DFT results

Task: estimate the PBEsol result for Pb₄Zr₂Sb₂O₁₃ (Imm2, no. 44) (ε_[100] = -3.6%, uniaxial).
Answer: cell volume per atom 14.3 A^3/atom

Task: estimate the PBE0 result for GaSc₃N₄ (gallium scandium nitride) (P4̄3m, no. 215).
Answer: computed minimum direct band gap 4.063 eV

Task: estimate the PBE result for the Li-Ru-In compound LiRuIn₂ (Fm3̄m, no. 225).
Answer: cell volume per atom 17.3 A^3/atom
In the lab, it shows a volume of 16.69 Å³/atom (diffraction).

Q: What does revPBE give for the Na-Y-Bi compound NaYBi₆ (P4/mmm, no. 123) (-2% (001) biaxial strain) (remark: doubtful: it relaxed to a cell whose proportions differ from the given one's by over 8%)?
A: The density of electronic states g(E) within roughly 0.2 eV on either side of the Fermi level is 0.507 states/eV per atom, the energy relative to the unstrained structure is 1.496 meV/atom and the half-trace of the in-plane stress tensor (compression negative) is -0.085 GPa.

Task: estimate the HSE06@PBE result for Zr2GeSiO8 (Cmmm).
Answer: computed minimum direct band gap 3.072 eV

Q: What does PW91 give for ScAlN₂ (scandium aluminum nitride) (P4/mmm, no. 123)?
A: The computed band-gap energy is 0.71 eV.

Q: What does GLLB-SC give for SnGeSi₈C₁₀ (Pm, no. 6) (+5.4% shear, axes [001] and [010])?
A: The average electron effective mass is 0.33 m0.

Q: What does SevenNet-l3i5 (machine-learned potential) give for TiCrC₂ (titanium chromium carbide) (R3̄m, no. 166)?
A: The Hill shear modulus is 124.4 GPa, the Young's modulus (Voigt–Reuss–Hill average) is 320.4 GPa, the elastic stiffness constant C11 is 407.5 GPa, the elastic stiffness constant C12 is 171.7 GPa, the elastic stiffness constant C13 is 179.1 GPa and the elastic stiffness constant C33 is 385.3 GPa.

Task: estimate the PBE result for kappa-Al₂O₃ (+4.5% shear, axes [001] and [010]).
Answer: mean NN distance 1.813 angstrom, shortest bond length from O to its first coordination sphere 1.756 angstrom and longest O–X distance (X = first-shell neighbor) 2.390 angstrom

Q: What does r2SCAN give for AuBiO₂ (gold bismuth oxide) (P4mm, no. 99) (same cell size and shape as AgBiO₂)?
A: The computed band-gap energy is 0.00 eV.

Q: What does PBEsol give for orthorhombic PdSn?
A: The enthalpy of formation is -0.57 eV atom⁻¹.

Q: What does PET-OMat-S (machine-learned potential) give for Ni3In2Sb2 (C2/m) (-1.5% biaxial strain in the (001) plane)?
A: The energy relative to the unstrained structure is 3.597 meV/atom and the half-trace of the in-plane stress tensor (compression negative) is -2.099 GPa.

Q: What does rVV10 give for AlB₃N₄ (Amm2, no. 38) (under an applied pressure of 1 GPa)?
A: The longest N–X distance (X = first-shell neighbor) is 1.668 angstrom and the ΔV/V is -2.610 %.

Q: What does PBE give for monoclinic HfO₂ (-1.5% (001) biaxial strain)?
A: The longest Hf–X distance (X = first-shell neighbor) is 2.277 angstrom and the strain along the (001) plane normal is 1.423 %.

Q: What does r2SCAN+rVV10 give for PbSb₂Te₄ (R3̄m, no. 166) (+4.5% (0001) biaxial strain)?
A: The strain along the (0001) plane normal is -5.248 %.

Q: What does RPBE give for Sr₂Ti₂Sb₂OF₂ (I4/mmm, no. 139)?
A: The density of electronic states g(E) within roughly 0.2 eV on either side of the Fermi level is 0.412 states/eV per atom.